DFT results

Compound & Space group & Case & measured & Method & Result \\
\hline
CsLuTi$_2$O$_6$ & P4/mmm, No. 123 & - & - & MACE-MPA-0 (machine-learned potential) & lowest optical phonon at the zone centre (negative if imaginary) -200.4 cm⁻¹ \\
titanium trialuminide & P4/mmm, No. 123 & - & - & DFT-PBEsol & lowest optical phonon at the zone centre (negative if imaginary) 104.0 cm⁻¹ \\
Ta2Si & Fm-3m & - & - & rev-vdW-DF2 & lowest optical phonon at the zone centre (negative if imaginary) 116.3 cm⁻¹ \\
Co4GeSi3 & R3 & +1.5% uniaxial strain along [0001] & - & GFN1-xTB (tight binding) & lowest optical phonon at the zone centre (negative if imaginary) 142.8 cm⁻¹ \\
high tridymite (silica) & - & - & - & PET-OMAD-S (machine-learned potential) & lowest optical phonon at the zone centre (negative if imaginary) -83.34 cm⁻¹ \\
Ca2LiGe & F-43m & - & - & PET-OMAD-S (machine-learned potential) & lowest optical phonon at the zone centre (negative if imaginary) 104.4 cm⁻¹ \\
boron nitride & Fmm2, No. 42 & [001] axis strained uniaxially by -1% & - & rev-vdW-DF2 & lowest optical phonon at the zone centre (negative if imaginary) 741.9 cm⁻¹ \\
wurtzite zinc oxide & P6$_3$mc, No. 186 & [1$\bar{1}$00] axis strained uniaxially by -2% & - & SevenNet-l3i5 (machine-learned potential) & lowest optical phonon at the zone centre (negative if imaginary) 88.92 cm⁻¹ \\
LaYAl$_2$O$_6$ & Fm$\bar{3}$m, No. 225 & - & - & MACE-MPA-0 (machine-learned potential) & lowest optical phonon at the zone centre (negative if imaginary) -224.7 cm⁻¹ \\
MoSeTe & - & 2D form, in-plane strain: +3%, biaxial & - & Stillinger-Weber (force field) & lowest optical phonon at the zone centre (negative if imaginary) 136.4 cm⁻¹ \\
Co$_2$Ni$_3$Al$_5$ & Cmmm, No. 65 & - & - & EAM (force field) & lowest optical phonon at the zone centre (negative if imaginary) -30.95 cm⁻¹ \\
WSeTe & - & sheet, +1.2% biaxial strain in its plane & - & MACE-MPA-0 (machine-learned potential) & lowest optical phonon at the zone centre (negative if imaginary) 131.2 cm⁻¹ \\
HgZnSTe & P3m1, No. 156 & - & - & Stillinger-Weber (force field) & lowest optical phonon at the zone centre (negative if imaginary) 39.24 cm⁻¹ \\
LiAuTe & Cmcm & - & - & DFT-PBEsol & lowest optical phonon at the zone centre (negative if imaginary) -68.14 cm⁻¹ \\
4H-SnS2 & P63mc & - & SnS2 (P-3m1): electronic permittivity = 5.7 (along c) & PBE+D3(BJ) & lowest optical phonon at the zone centre (negative if imaginary) 28.84 cm⁻¹; mean electronic relative permittivity 8.241 \\
CoCu$_3$ & R$\bar{3}$m, No. 166 & - & - & EAM (force field) & lowest optical phonon at the zone centre (negative if imaginary) 77.95 cm⁻¹ \\